First-principles data

When cubic K6NI3 [Fm-3m] is calculated with DFT (PBEsol), the volume per atom is 42.5 Å³/atom. We ran PBE0 on trigonal In3As2Sb [P3m1] (remark: doubtful: the step to a band edge, which was taken from another method's bands, may not hold here) and found that its computed minimum direct band gap is 0.438 eV. We ran DFT (PBEsol) on K2OsBr6 [Fm-3m] (-1% uniaxial strain along [001]) and found that its net magnetization is 0.22 μB/atom. When VMoN2 [R-3m] is calculated with DFT (r2SCAN) (remark: doubtful: it includes the strain energy of another functional's geometry), the formation energy from the elements is -0.64 eV per atom. When monoclinic CuIn2Al3O8 [Cm] is calculated with DFT (PBE), the shortest Al nearest-neighbour distance is 1.790 Å and the distance from Al to its farthest first-shell neighbor is 1.996 Å. We ran DFT (PBEsol) on Zr2GeO3 [P-6m2] and found that its density is 6.356 g/cc, its average nearest-neighbour interatomic distance is 2.278 Å, its cell length a is 3.070 Å, its c-axis lattice parameter is 9.703 Å and its average distance from the Zr site to its 6 nearest neighbors is 2.232 Å. When TiHfSi [P63/mmc] (+2.4% biaxial strain in the (0001) plane) is calculated with DFT (PBE), the lowest Γ-point phonon frequency excluding acoustic modes (imaginary reported as negative) is 98.92 cm^-1. When monoclinic LuTaO4 [P2/c] (biaxial ε_∥ = -1.5%, (001) plane) is calculated with DFT (PBE), the computed minimum direct band gap is 4.417 eV. We ran PET-OMat-S (machine-learned potential) on InGa2PAs2 [P3m1] and found that its arithmetic mean of the Voigt and Reuss shear moduli is 32.88 GPa, its VRH-averaged elastic modulus E is 82.84 GPa, its elastic stiffness coefficient c11 is 103.5 GPa, its elastic stiffness coefficient c12 is 33.92 GPa, its elastic stiffness coefficient c13 is 30.09 GPa and its elastic stiffness coefficient c33 is 122.5 GPa. We ran SCAN on LaZnPO [P4/nmm] and found that its volume per atom is 18.0 Å³/atom. We ran PET-OMAD-S (machine-learned potential) on Pb3As2O8 [C2] (remark: without LO-TO splitting) and found that its highest optical phonon frequency at Γ is 790 cm^-1. When orthorhombic MoSnS4 [Cmmm] (using the VSnS4 cell parameters) is calculated with DFT (PBEsol), the net magnetization is 0.13 μB/atom. When hexagonal ordered Ge0.5Si0.5C [P-6m2] (+0.5% uniaxial deformation along [0001]) is calculated with PBEsol+D3(BJ)-ATM, the volume per atom is 14.0 Å³/atom. We ran rev-vdW-DF2 on trigonal ordered ZrSe0.5Te1.5 [P3m1] (biaxial ε_∥ = +0.5%, (0001) plane) and found that its cell length a is 3.873 Å, its c-axis lattice parameter is 13.54 Å, its density is 6.085 g/cc, its average nearest-neighbour interatomic distance is 2.854 Å, its shortest Zr nearest-neighbour distance is 2.716 Å and its distance from Zr to its farthest first-shell neighbor is 2.957 Å. We ran r²SCAN+D4 on luzonite-type In3GaAs4 [P-43m] and found that its computed bandgap is 0.25 eV. When In3GaAs4 (alloy, F-43m) is measured, the band gap is 0.57 eV (13 K, photoluminescence). We ran MACE-MPA-0 (machine-learned potential) on orthorhombic SnHgSeTe [Pmm2] (-3% uniaxial deformation along [001]) and found that its volume per atom is 30.4 Å³/atom. When rhombohedral CsGeBr3 [R3m] (using the CsGeCl3 cell parameters) is calculated with DFT (LDA), the computed bandgap is 0.00 eV. When trigonal PbGeCO [P3m1] is calculated with rev-vdW-DF2, the formation energy from the elements is -0.09 eV per atom. When monoclinic Ru5Rh [C2/m] (biaxial ε_∥ = +1.6%, (001) plane) is calculated with DFT (r2SCAN), the distance from Rh to its farthest first-shell neighbor is 2.763 Å and the out-of-plane strain normal to (001) is -0.729 %. When trigonal ordered In0.5Al0.5Sb [P3m1] is calculated with GW (G0W0@LDA), the computed minimum direct band gap is 0.799 eV. When trigonal Al3As2Sb [P3m1] (using the Ga3As2Sb cell parameters) is calculated with DFT (PBEsol), the computed bandgap is 0.66 eV. When delta-GaSe [P63mc] is calculated with PBE+D3(BJ), the reciprocal of the direction-averaged inverse hole effective mass is 0.210 m_e. As measured, GaSe (P63mc) has a hole mass of 1.17 m_e (film, 3 layers, in the basal plane, room-temperature ARPES). We ran PBEsol+D3(BJ) on GaAl2Sb3 [P3m1] and found that its volume per atom is 28.0 Å³/atom. We ran DFT (PBE) on hexagonal CoCu [P-6m2] and found that its DOS within ~0.2 eV of E_F is 0.978 states/eV per atom, its average electron speed at the Fermi level is 3.192 10⁵ m/s, its electron spin polarization in an energy window around E_F is -64.57 % and its largest single-site spin moment (m_max) is 1.586 μ_B. When HgZnGaP2 [P2/m] is calculated with DFT (PBE), the DOS within ~0.2 eV of E_F is 0.351 states/eV per atom. When orthorhombic BaTiSe3 [Amm2] is calculated with TPSS (remark: doubtful), the DOS within ~0.2 eV of E_F is 0.068 states/eV per atom. We ran PBE+D3(BJ) on monoclinic ordered WS1.75Te0.25 [Cm] (-1.6% uniaxial deformation along [100]) and found that its m_e* is 0.54 m_e. When monoclinic CoPdNi2Ge4 [Pm] is calculated with DFT (PBE), the volume per atom is 14.4 Å³/atom. When orthorhombic Fe5Co3 [Cmmm] is calculated with LAK, the DOS within ~0.2 eV of E_F is 0.368 states/eV per atom, the electron spin polarization in an energy window around E_F is -38.98 % and the largest single-site spin moment (m_max) is 2.897 μ_B. When cubic ordered Ge0.5Si0.5O2 [F-43m] (pressure: 5 GPa) is calculated with PBE+SOC, the computed minimum direct band gap is 4.456 eV. We ran DFT (r2SCAN) on hexagonal Ti3Al [P6_3/mmc] and found that its lowest Γ-point phonon frequency excluding acoustic modes (imaginary reported as negative) is 156.6 cm^-1. We ran DFT (PBEsol) on cubic perovskite RbMgF3 [Pm-3m] and found that its volume per atom is 13.3 Å³/atom.